compound; space group; case; theory; V/N [Å^3/atom]; experimental value
bismuth; P4/nmm, no. 129; at 2 GPa; MACE-MPA-0 (machine-learned potential); 33.1; Bi (R-3m) at ambient pressure: volume 35.38 Å³/atom (diffraction)
BaSrTiSnO6; Pmm2, no. 25; -; DFT-LDA; 12.6; -
Si2CGe; Pmm2, no. 25; -; GFN1-xTB (tight binding); 16.9; -
hafnium platinum selenide HfPtSe4; P2/m, no. 10; -; r2SCAN+D3(BJ); 23.4; -
Pb2SiN2Cl2; C2/m, no. 12; at 2 GPa; DFT (PBE); 20.9; -
manganese nickel copper antimonide Mn2NiCuSb2; R3m, no. 160; -; DFT (PBEsol); 17.2; -
lithium aluminate; R-3m, no. 166; -; PBE+D3(BJ); 9.8; LiAlO2 (P41212): volume 10.52 Å³/atom (diffraction)
SnSi2Ge3; P3m1, no. 156; +1% uniaxial strain along [0001]; revPBE; 25.7; -
Cd2Zn3SeTe4; R3m, no. 160; at 2 GPa; Stillinger-Weber (force field); 28.2; -
rock salt tin arsenide; Fm-3m, no. 225; -; DFT (r2SCAN); 23.7; -
Sr3GeSe; P3m1, no. 156; -; MACE-MPA-0 (machine-learned potential); 36.0; -
aluminum indium nitride Al3InN4; Cmmm, no. 65; -; DFT-LDA; 9.2; -